Simulation summary

TiSi₃C₄ in R3m by SCAN+rVV10 => volume 11 Å³ per atom
GaAl₂BP₄ in Pmm2 by HSE => calculated band gap 1.7 eV
Li₂ZnIn₂Se₄S in Cm by LMBJ => calculated band gap 2.6 eV
HfSn2GeO8 in C2/m by OFR2 => hole mass (harmonic mean over directions) 1.629 m_e
ε-Ni₃N, -1.2% equibiaxial strain in (101̄0) by PBEsol+DMFT => largest lasting moment of a d shell in the paramagnet 0.085 μB, largest instantaneous moment of a d shell 1.072 μB, mass enhancement of the quasiparticles 1.523
Ba₃V₂O₈ in R3̄m, +1.5% uniaxial strain parallel to [11̄00] by PBE0 => calculated smallest direct gap 6.311 eV [observed: unstrained Ba3V2O8 (rhombohedral, R-3m): optical gap = 4.0 eV (fundamental absorption boundary, optical absorption)]
Sr2Ca4TeSe2S3 in C2 by r²SCAN => mean electronic relative permittivity 4.878, long-wavelength refractive index (mean over directions) 2.209
ordered Zn₀.₂₅Cd₀.₇₅S in Pm3̄m by GGA-PBEsol => highest zone-centre vibration of the computed cell 270.9 cm⁻¹
HgZnSSe in P3m1, +1% equibiaxial strain in (0001) by r²SCAN => calculated smallest direct gap 0.293 eV
Sr2FeAgO6 in R-3 by PBEsol+SOC => net magnetic moment 0.3 μB per atom
Mg₄SnZnO₆ in C2/m by r2SCAN+D3(BJ)-ATM => hole mass (harmonic mean over directions) 1.964 m_e
Y₂AuPd in Fm3̄m, in the Y₂RhPd lattice by GGA-PBEsol => resistivity at 300 K 21 μΩ cm
AcAlTe₂ in P2₁/m by PET-OMat-S (machine-learned potential) => volume 32 Å³ per atom
CdHgZnSe₃ in Cm by LDA => calculated band gap 0.0 eV
Nb₃W₂V in P4/mmm by r²SCAN => density 11.71 g/cm³, mean distance to the nearest neighbour 2.771 Å, lattice constant a 3.208 Å, lattice constant c 9.607 Å, mean distance from the Nb site to its first shell of neighbours 2.918 Å
BaLaCu₄ in P6/mmm by HSE => calculated band gap 0.0 eV
V2Mn in I4/mmm by GGA-PBEsol => volume 12 Å³ per atom
Ru₃Zn in P4/mmm by GGA-PBEsol (remark: without LO-TO splitting) => highest zone-center phonon frequency 242 cm⁻¹
ZrTa₃Ge₂ in Fmm2 by GGA-PBEsol => lowest optical phonon at the zone centre (negative if imaginary) 92.20 cm⁻¹, electron-phonon coupling constant λ 0.427, electrons' mean free path at 300 K 4.228 nm
CrPt₃ in Pm3̄m, in the CrAu₃ lattice by optB88-vdW+SOC => net magnetic moment 0.7 μB per atom [observed: unstrained Cr0.25Pt0.75 (Pm-3m): saturation moment per atom = 0.63 μB (spontaneous magnetization)]
Li2BiSbO4 in P2/m by TASK => hole mass (harmonic mean over directions) 1.219 m_e
Zr₄N₃ in R3̄m by GGA-PBEsol => volume 14 Å³ per atom
ordered ZnSe₀.₇₅Te₀.₂₅ in P3m1 by GGA-PBEsol => hole mass (harmonic mean over directions) 0.243 m_e, shear modulus (Hill average) 26.58 GPa, Young's modulus (Hill average) 69.48 GPa, elastic constant C11 97.45 GPa, elastic constant C12 44.79 GPa
CdSiAs₂ in P4̄m2 by vdW-DF2 => lowest optical phonon at the zone centre (negative if imaginary) 41.19 cm⁻¹